First-principles data

Within r²SCAN, tetragonal Ag<sub>2</sub>Ti<sub>3</sub> (I4/mmm, No. 139) is found to have a calculated electronic band gap of 0.00 eV.
orthorhombic AlGa<sub>2</sub>N<sub>3</sub> (Cmc2<sub>1</sub>, No. 36) was studied in DD-RSH-CAM with spin-orbit coupling, where its calculated electronic band gap equals 4.59 eV. As measured, AlGa2N3 (alloy, P63mc) has a band gap of 4.09 eV (film, photoluminescence peak).
Within r2SCAN+rVV10, cubic VMn<sub>2</sub>Ge (Fm-3m, No. 225) is found to have a calculated electronic band gap of 0.00 eV.
Within HSE, orthorhombic In<sub>3</sub>CuSe<sub>5</sub> (Fdd2, No. 43) is found to have a calculated electronic band gap of 0.96 eV. Experimentally, In3CuSe5 (ordered vacancy compound) has a band gap of 1.21 eV.
Cu2BeSnS4 (I-42m) was studied in HSE, where its calculated electronic band gap equals 1.29 eV.
tetragonal OsNb<sub>2</sub> (P4<sub>2</sub>/mnm, No. 136) was studied in r²SCAN, where its calculated electronic band gap equals 0.00 eV.
Zr7MoO16 (P1) was studied in r²SCAN, where its calculated electronic band gap equals 1.64 eV.
Within G0W0 with spin-orbit coupling, orthorhombic ScYO<sub>3</sub> (Pnma, No. 62) is found to have a calculated electronic band gap of 7.12 eV. In experiments on ScYO3 (phase not stated), the band gap is 5.8 eV (film, co-sputtered on Ge).